DFT results

Calculations on Mg4K2Cs2SbAs3 (I4mm, #107) with r²SCAN yield a volume of 30.9 Å³ per atom. With GGA-PBEsol, we obtain for Pt3PdSe4 (C2/m, #12) (remark: without LO-TO splitting) a highest zone-center phonon of 221 cm⁻¹. With N12, we obtain for IrCdRbH6 (F-43m, #216) (remark: without LO-TO splitting) a highest zone-center phonon of 2051 cm⁻¹. Calculations on Hg2WMoN4 (P-6m2) with MACE-MPA-0 (machine-learned potential) (remark: doubtful: it relaxed to a cell whose proportions differ from the given one's by over 8%) yield a volume of 15.1 Å³ per atom. Calculations on SnAu2Ag2Sb (P4mm, #99) with HSE yield a lowest optical phonon at the zone centre (negative if imaginary) of 34.39 cm⁻¹. Calculations on CdSnGePAs (P1) with GGA-PBEsol yield a volume of 23.5 Å³ per atom. With GGA-PBEsol, we obtain for NbPd2 (I4/mmm) a formation energy of -0.40 eV per atom. Calculations on RuSc2P (Amm2, #38) with PBEsol+DMFT yield a largest lasting moment of a d shell in the paramagnet of 0.089 μB, a largest instantaneous moment of a d shell of 1.445 μB and a mass enhancement of the quasiparticles of 1.055. With AM05, we obtain for Cs2BaCaZnSe4 (Cm) an electron effective mass of 0.30 electron masses. With SG4, we obtain for Na3SeO4H (P-43m, #215) an electron effective mass of 0.96 electron masses. Calculations on 1T-hafnium diselenide (P-3m1, #164) (at 6 gigapascals) with PBE0 yield a computed smallest direct gap of 2.548 eV. Experiment gives HfSe2 (1T, P-3m1) at ambient pressure a smallest direct gap of 2.02 eV (reflectivity). Calculations on Zn3PbS3Te (P3m1, #156) with r2SCAN+rVV10 yield an electron effective mass of 0.83 electron masses.